When MgTi2O5 (C2/c) is calculated with a learned potential, harmonic, on a structure that the potential relaxed and DFT didn't, the frequency of the softest zone-centre optic mode with a machine-learning interatomic potential (negative when imaginary) is 148 cm-1, the ω_max(Γ) (MLIP, no LO-TO splitting) is 807 cm-1, the minimum phonon frequency over cell-doubling q-points with a machine-learned interatomic potential (negative values denote imaginary frequencies) is 100 cm-1, the wavenumber of the largest imaginary mode from a machine-learned force field (written as negative, 0 if absent) is 0 cm-1, the maximum phonon frequency (machine-learning potential) is 964 cm-1 and the first moment of the normalised phonon DOS from a machine-learned potential is 408 cm-1. As measured, MgTi2O5 (alloy, Cmcm) has a highest zone-centre phonon of 784.4 cm⁻¹ (Raman).
When hexagonal Ga2 Hg1 Se2 (P-6m2) (element: Hg) is calculated with a learned potential, harmonic, on a structure that the potential relaxed and DFT didn't, the frequency of the softest zone-centre optic mode with a machine-learning interatomic potential (negative when imaginary) is 18 cm-1, the ω_max(Γ) (MLIP, no LO-TO splitting) is 313 cm-1, the minimum phonon frequency over cell-doubling q-points with a machine-learned interatomic potential (negative values denote imaginary frequencies) is -25 cm-1, the wavenumber of the largest imaginary mode from a machine-learned force field (written as negative, 0 if absent) is -25 cm-1 and the maximum phonon frequency (machine-learning potential) is 313 cm-1.
We ran a learned potential, harmonic, on a structure that the potential relaxed and DFT didn't on Ni3Ge2 (Pnma) and found that its frequency of the softest zone-centre optic mode with a machine-learning interatomic potential (negative when imaginary) is 69 cm-1, its ω_max(Γ) (MLIP, no LO-TO splitting) is 350 cm-1, its minimum phonon frequency over cell-doubling q-points with a machine-learned interatomic potential (negative values denote imaginary frequencies) is 48 cm-1, its wavenumber of the largest imaginary mode from a machine-learned force field (written as negative, 0 if absent) is 0 cm-1, its maximum phonon frequency (machine-learning potential) is 350 cm-1 and its first moment of the normalised phonon DOS from a machine-learned potential is 185 cm-1.
We ran a learned potential, harmonic, on a structure that the potential relaxed and DFT didn't on triclinic Ca8 Cr3 O24 Rh1 V4 (P-1) and found that its frequency of the softest zone-centre optic mode with a machine-learning interatomic potential (negative when imaginary) is 83 cm-1, its ω_max(Γ) (MLIP, no LO-TO splitting) is 778 cm-1, its minimum phonon frequency over cell-doubling q-points with a machine-learned interatomic potential (negative values denote imaginary frequencies) is 76 cm-1, its wavenumber of the largest imaginary mode from a machine-learned force field (written as negative, 0 if absent) is 0 cm-1, its maximum phonon frequency (machine-learning potential) is 782 cm-1 and its first moment of the normalised phonon DOS from a machine-learned potential is 360 cm-1.
We ran a learned potential, harmonic, on a structure that the potential relaxed and DFT didn't on monoclinic Cu1 Na2 O4 Zr1 (C2/m) and found that its frequency of the softest zone-centre optic mode with a machine-learning interatomic potential (negative when imaginary) is 138 cm-1, its ω_max(Γ) (MLIP, no LO-TO splitting) is 619 cm-1, its minimum phonon frequency over cell-doubling q-points with a machine-learned interatomic potential (negative values denote imaginary frequencies) is 68 cm-1, its wavenumber of the largest imaginary mode from a machine-learned force field (written as negative, 0 if absent) is 0 cm-1, its maximum phonon frequency (machine-learning potential) is 677 cm-1 and its first moment of the normalised phonon DOS from a machine-learned potential is 313 cm-1.
We ran a learned potential, harmonic, on a structure that the potential relaxed and DFT didn't on triclinic F6 Sn1 Ti1 (P1) and found that its frequency of the softest zone-centre optic mode with a machine-learning interatomic potential (negative when imaginary) is 28 cm-1, its ω_max(Γ) (MLIP, no LO-TO splitting) is 722 cm-1, its minimum phonon frequency over cell-doubling q-points with a machine-learned interatomic potential (negative values denote imaginary frequencies) is 19 cm-1, its maximum phonon frequency (machine-learning potential) is 750 cm-1, its first moment of the normalised phonon DOS from a machine-learned potential is 273 cm-1 and its edge ratio ν_high/ν_low of the lowest-lying vibrational band gap predicted by an ML potential (1 for a gapless spectrum) is 1.07.
When ZnO3H4 (P31c) is calculated with a learned potential, harmonic, on a structure that the potential relaxed and DFT didn't, the frequency of the softest zone-centre optic mode with a machine-learning interatomic potential (negative when imaginary) is 41 cm-1, the ω_max(Γ) (MLIP, no LO-TO splitting) is 3759 cm-1, the minimum phonon frequency over cell-doubling q-points with a machine-learned interatomic potential (negative values denote imaginary frequencies) is 26 cm-1, the wavenumber of the largest imaginary mode from a machine-learned force field (written as negative, 0 if absent) is 0 cm-1, the maximum phonon frequency (machine-learning potential) is 3761 cm-1 and the first moment of the normalised phonon DOS from a machine-learned potential is 1033 cm-1.
We ran a learned potential, harmonic, on a structure that the potential relaxed and DFT didn't on tetragonal O9 Sr1 V4 (P4/n) (element: Sr) and found that its frequency of the softest zone-centre optic mode with a machine-learning interatomic potential (negative when imaginary) is 99 cm-1, its ω_max(Γ) (MLIP, no LO-TO splitting) is 1018 cm-1, its minimum phonon frequency over cell-doubling q-points with a machine-learned interatomic potential (negative values denote imaginary frequencies) is 43 cm-1, its wavenumber of the largest imaginary mode from a machine-learned force field (written as negative, 0 if absent) is 0 cm-1, its maximum phonon frequency (machine-learning potential) is 1055 cm-1 and its first moment of the normalised phonon DOS from a machine-learned potential is 403 cm-1.
We ran a learned potential, harmonic, on a structure that the potential relaxed and DFT didn't on hexagonal Ca2 Hg11 Pb5 (P-6m2) and found that its frequency of the softest zone-centre optic mode with a machine-learning interatomic potential (negative when imaginary) is -23 cm-1, its ω_max(Γ) (MLIP, no LO-TO splitting) is 163 cm-1, its minimum phonon frequency over cell-doubling q-points with a machine-learned interatomic potential (negative values denote imaginary frequencies) is -23 cm-1, its wavenumber of the largest imaginary mode from a machine-learned force field (written as negative, 0 if absent) is -23 cm-1 and its maximum phonon frequency (machine-learning potential) is 167 cm-1.
We ran a learned potential, harmonic, on a structure that the potential relaxed and DFT didn't on tetragonal ordered MgBe₄Se₃.₅S₁.₅ (P-4m2) (element: Mg) and found that its frequency of the softest zone-centre optic mode with a machine-learning interatomic potential (negative when imaginary) is 44 cm-1, its ω_max(Γ) (MLIP, no LO-TO splitting) is 621 cm-1, its minimum phonon frequency over cell-doubling q-points with a machine-learned interatomic potential (negative values denote imaginary frequencies) is 19 cm-1, its wavenumber of the largest imaginary mode from a machine-learned force field (written as negative, 0 if absent) is 0 cm-1, its maximum phonon frequency (machine-learning potential) is 621 cm-1 and its first moment of the normalised phonon DOS from a machine-learned potential is 326 cm-1.
We ran a learned potential, harmonic, on a structure that the potential relaxed and DFT didn't on rhombohedral Be1 I12 Zr6 (R-3) (element: Be) and found that its frequency of the softest zone-centre optic mode with a machine-learning interatomic potential (negative when imaginary) is 47 cm-1, its ω_max(Γ) (MLIP, no LO-TO splitting) is 632 cm-1, its minimum phonon frequency over cell-doubling q-points with a machine-learned interatomic potential (negative values denote imaginary frequencies) is 29 cm-1, its wavenumber of the largest imaginary mode from a machine-learned force field (written as negative, 0 if absent) is 0 cm-1, its maximum phonon frequency (machine-learning potential) is 634 cm-1 and its first moment of the normalised phonon DOS from a machine-learned potential is 143 cm-1.
We ran a learned potential, harmonic, on a structure that the potential relaxed and DFT didn't on monoclinic Ca1 Fe3 K1 Na3 O16 P4 (Pm) and found that its frequency of the softest zone-centre optic mode with a machine-learning interatomic potential (negative when imaginary) is 62 cm-1, its ω_max(Γ) (MLIP, no LO-TO splitting) is 1193 cm-1, its minimum phonon frequency over cell-doubling q-points with a machine-learned interatomic potential (negative values denote imaginary frequencies) is 39 cm-1, its wavenumber of the largest imaginary mode from a machine-learned force field (written as negative, 0 if absent) is 0 cm-1, its maximum phonon frequency (machine-learning potential) is 1209 cm-1 and its first moment of the normalised phonon DOS from a machine-learned potential is 436 cm-1.
We ran a learned potential, harmonic, on a structure that the potential relaxed and DFT didn't on monoclinic ordered Na₁.₅Li₀.₅Mg₂AlP₃O₁₂ (Cc) (element: Mg) and found that its frequency of the softest zone-centre optic mode with a machine-learning interatomic potential (negative when imaginary) is 52 cm-1, its ω_max(Γ) (MLIP, no LO-TO splitting) is 1200 cm-1, its minimum phonon frequency over cell-doubling q-points with a machine-learned interatomic potential (negative values denote imaginary frequencies) is 41 cm-1, its wavenumber of the largest imaginary mode from a machine-learned force field (written as negative, 0 if absent) is 0 cm-1, its maximum phonon frequency (machine-learning potential) is 1222 cm-1 and its first moment of the normalised phonon DOS from a machine-learned potential is 502 cm-1.
When orthorhombic Ga3 O6 Sc1 (Pna2₁) is calculated with a learned potential, harmonic, on a structure that the potential relaxed and DFT didn't, the frequency of the softest zone-centre optic mode with a machine-learning interatomic potential (negative when imaginary) is 99 cm-1, the ω_max(Γ) (MLIP, no LO-TO splitting) is 806 cm-1, the minimum phonon frequency over cell-doubling q-points with a machine-learned interatomic potential (negative values denote imaginary frequencies) is 63 cm-1, the wavenumber of the largest imaginary mode from a machine-learned force field (written as negative, 0 if absent) is 0 cm-1, the maximum phonon frequency (machine-learning potential) is 813 cm-1 and the first moment of the normalised phonon DOS from a machine-learned potential is 395 cm-1.
We ran a learned potential, harmonic, on a structure that the potential relaxed and DFT didn't on SiO2 (Ia-3) and found that its frequency of the softest zone-centre optic mode with a machine-learning interatomic potential (negative when imaginary) is 95 cm-1, its ω_max(Γ) (MLIP, no LO-TO splitting) is 1285 cm-1, its minimum phonon frequency over cell-doubling q-points with a machine-learned interatomic potential (negative values denote imaginary frequencies) is 33 cm-1, its wavenumber of the largest imaginary mode from a machine-learned force field (written as negative, 0 if absent) is 0 cm-1, its maximum phonon frequency (machine-learning potential) is 1315 cm-1 and its first moment of the normalised phonon DOS from a machine-learned potential is 575 cm-1. When SiO2 (P42/mnm) is measured, the highest zone-centre phonon is 966.2 cm⁻¹ (Raman).
When tetragonal Ir1 Sr2 (I4/mcm) is calculated with a learned potential, harmonic, on a structure that the potential relaxed and DFT didn't, the frequency of the softest zone-centre optic mode with a machine-learning interatomic potential (negative when imaginary) is -66 cm-1, the ω_max(Γ) (MLIP, no LO-TO splitting) is 144 cm-1, the minimum phonon frequency over cell-doubling q-points with a machine-learned interatomic potential (negative values denote imaginary frequencies) is -58 cm-1, the wavenumber of the largest imaginary mode from a machine-learned force field (written as negative, 0 if absent) is -66 cm-1 and the maximum phonon frequency (machine-learning potential) is 164 cm-1.